At the r2SCAN+D3(BJ) level, NbTe2Br2 (space group P-1, #2) ((001) biaxial strain, ε∥ = +4.5%, ε⊥ = 0) shows a lowest optical phonon at the zone centre (negative if imaginary) of 45.74 cm⁻¹. At the TM level, ScTiRh4Ge4 (scandium titanium rhodium germanide) (space group Cmmm, #65) shows a density of states within about 0.4 eV of the Fermi level of 0.570 states/eV per atom. According to PET-OMat-S (machine-learned potential), HgAuBi2As2 (mercury gold bismuth arsenide) (space group Pm, #6) (remark: doubtful: this method may have relaxed the cell to another structure than the given one) has a lowest optical phonon at the zone centre (negative if imaginary) of 27.43 cm⁻¹. According to r²SCAN, BaSrF2 (barium strontium fluoride) (space group C2/m, #12) has a calculated band gap of 0.00 eV. According to r²SCAN, Mo3WN4 (molybdenum tungsten nitride) (space group P-6m2, #187) has a volume of 10.1 Å³ per atom. According to r²SCAN, CdB2SiO6 (space group R-3, #148) (using the CdB2GeO6 cell parameters) (remark: without LO-TO splitting) has a highest zone-center phonon frequency of 1207 cm⁻¹. At the WC level, SnGe5Pb2 (space group R3m, #160) shows a density of states within about 0.2 eV of the Fermi level of 0.312 states/eV per atom. At the PBEsol0 level, NaAgLiSb (sodium silver lithium antimonide) (space group P6_3mc, #186) (biaxially strained by +1% in the (0001) plane) shows a volume of 21.6 Å³ per atom. At the OFR2 level, LaBiAl2O6 (lanthanum bismuth aluminum oxide) (space group I4mm, #107) (remark: doubtful) shows a hole mass (harmonic mean over directions) of 1.126 m_e. According to AM05, intermetallic Ru4NiPdAl4 (space group Amm2, #38) has a formation energy of -0.40 eV per atom. According to r²SCAN, aluminium arsenate (space group Cmmm, #65) has a mean electron effective mass of 0.33 electron masses. At the PBEsol on HSE06 bands + SOC level, CN (space group Pnnm, #58) (biaxially strained by +0.8% in the (010) plane) shows an electron mobility at 300 K (mean over directions) of 59.92 cm²/(V s), an electron mobility at 300 K (in the strained plane, on average) of 39.65 cm²/(V s), an electron mobility at 300 K (normal to the strained plane) of 100.5 cm²/(V s), a hole mobility at 300 K (mean over directions) of 812.4 cm²/(V s), a hole mobility at 300 K (in the strained plane, on average) of 536.3 cm²/(V s) and a hole mobility at 300 K (normal to the strained plane) of 1365 cm²/(V s). At the r²SCAN level, intermetallic AgAl7 (space group C2/m, #12) shows an electron-phonon coupling constant λ of 0.425 and an electrons' mean free path at 300 K of 14.10 nm. At the MACE-MPA-0 (machine-learned potential) level, intermetallic Zr2PdCu3Al2 (space group P3m1, #156) (remark: without LO-TO splitting) shows a highest zone-center phonon frequency of 297 cm⁻¹. According to r2SCAN+rVV10, MgYScIn (space group F-43m) has a formation energy of -0.40 eV per atom. At the LDA level, intermetallic CaZrIr2 (space group P4/mmm, #123) (biaxially strained by -1.5% in the (001) plane) (remark: doubtful) shows a density of states within about 0.2 eV of the Fermi level of 0.366 states/eV per atom and a mean Fermi velocity of 6.113 10⁵ m/s. According to r²SCAN, Rb3AlGa2Bi3H3 (space group R3, #146) has a formation energy of -0.35 eV per atom. According to GW (G₀W₀@HSE06), CdZn3Se2Te2 (space group P3m1, #156) has a calculated band gap of 1.22 eV. At the HSE06+D3(BJ) level, ZrWS4 (zirconium tungsten sulfide) (space group P2/m, #10) (remark: without LO-TO splitting) shows a highest zone-center phonon frequency of 399 cm⁻¹. At the AK13 level, Cd3SeTe2 (space group P-4m2) shows a calculated smallest direct gap of 1.789 eV. At the PBEsol+DMFT level, intermetallic Mo3Cr (space group Pm-3n, #223) shows a largest lasting moment of a d shell in the paramagnet of 0.349 μB, a largest instantaneous moment of a d shell of 2.104 μB and a mass enhancement of the quasiparticles of 1.234. At the LDA level, SrCuF4 (space group I4/mcm) shows a net magnetic moment of 0.16 μB per atom. According to LDA, W2Nb3C5 (tungsten niobium carbide) (space group P-6m2, #187) has a density of states within about 0.2 eV of the Fermi level of 0.520 states/eV per atom. Experiment gives CdTe (F-43m) a volume of 34.01 Å³/atom (diffraction). At the PET-OMat-S (machine-learned potential) level, zinc blende cadmium(II) telluride (space group F-43m, #216) shows a volume of 36.4 Å³ per atom.